Within r2SCAN, tetragonal SrCd₃Ga (I4mm, No. 107) is found to have a lowest ω_opt(Γ) (< 0 if imaginary) of 52.72 1/cm.
trigonal Fe₇Al₂ (P-3m1, No. 164) (at 3 GPa) was studied in PBEsol, where its magnetic moment equals 1.5 Bohr magnetons per atom.
hexagonal MgZn₅ (P-6m2, No. 187) was studied in r²SCAN+rVV10, where its DOS within ~0.2 eV of E_F equals 0.227 states/eV per atom.
tetragonal Ti₄NiCu₃ (P4mm, No. 99) was studied in HSE06, where its calculated energy gap equals 0.0 eV.
Within r2SCAN, tetragonal Ag₄Au₄Ge (I4/mmm, No. 139) is found to have a crystallographic density D_x of 13.69 g cm⁻³, an average distance from each atom to its closest neighbor of 2.856 Å, a lattice parameter along the a axis of 8.621 Å, a unit cell dimension c of 4.216 Å and a mean bond length between the Au site and its 12 nearest neighbours of 2.917 Å.
Ti3RuZn4 (P4/mmm) was studied in LDA (VWN), where its DOS within ~0.2 eV of E_F equals 0.900 states/eV per atom.
tetragonal BeAg₂I₄ (I-42m, No. 121) was studied in PBEsol, where its ΔH_f equals -0.5 eV atom⁻¹.
trigonal silver aluminium diselenide (AgAlSe₂) (P3m1, No. 156) (+1.5% uniaxial strain along [1-100], other dimensions held) was studied in TASK, where its calculated energy gap equals 2.3 eV. Experiment gives unstrained AgAlSe2 (I-42d) a band gap of 2.7 eV (powder, diffuse reflectance).
Within HSE06, tetragonal BaMgAl (I4/mmm, No. 139) (+1% uniaxial strain along [110]) is found to have a lowest ω_opt(Γ) (< 0 if imaginary) of 68.70 1/cm.
Within r2SCAN, monoclinic Hg₃TeS₂ (C2, No. 5) is found to have a conduction-band effective mass of 0.57 m0.
Within MS1, tetragonal V₇Pt (I4/mmm, No. 139) is found to have a DOS within ~0.2 eV of E_F of 0.726 states/eV per atom.
In5GaS8 (I-4) was studied in r2SCAN, where its DOS within ~0.4 eV of E_F equals 0.251 states/eV per atom.